{"compound": "wolframite nickel tungsten oxide", "system": "on the r2SCAN+U structure", "method": "B3LYP", "theoretical energy gap [eV]": 4.05, "observed": "band gap = 3.0 eV (monoclinic wolframite, powder, 300 K, optical absorption)"}
{"compound": "KIn(TeO3)2", "space_group": "Pnma, No. 62", "system": "on the r2SCAN structure", "method": "B3LYP", "theoretical energy gap [eV]": 4.55}
{"compound": "CsTmZnTe3", "space_group": "Cmcm, No. 63", "system": "on the r2SCAN+rVV10 structure", "method": "DFT-HSE06", "remark": "4f levels left out", "theoretical energy gap [eV]": 2.06}
{"compound": "hexagonal perovskite Ba5Nb4O15", "method": "RPBE", "theoretical energy gap [eV]": 2.77, "observed": "band gap = 3.59 eV (powder, UV-vis diffuse reflectance)"}
{"compound": "inverse spinel cobalt gallate", "space_group": "Imma, No. 74", "method": "revTPSS", "theoretical energy gap [eV]": 0.21, "observed": "CoGa2O4 (spinel, Fd-3m): band gap = 3.55 eV"}
{"compound": "half-Heusler lithium zinc phosphide", "system": "on the r2SCAN structure", "method": "G0W0@r2SCAN, plus r2SCAN's shift by spin-orbit coupling", "theoretical energy gap [eV]": 2.07, "observed": "band gap = 2.04 eV (optical measurement at room temperature)"}
{"compound": "paraelectric SbSI", "space_group": "Pnma", "method": "r2SCAN0", "theoretical energy gap [eV]": 3.17, "observed": "optical gap = 1.95 eV (paraelectric, 300 K, optical absorption edge)"}
{"compound": "Ga2SnGeS6", "space_group": "Fdd2, No. 43", "system": "on the r2SCAN+rVV10 structure", "method": "G0W0@HSE06", "theoretical energy gap [eV]": 2.78}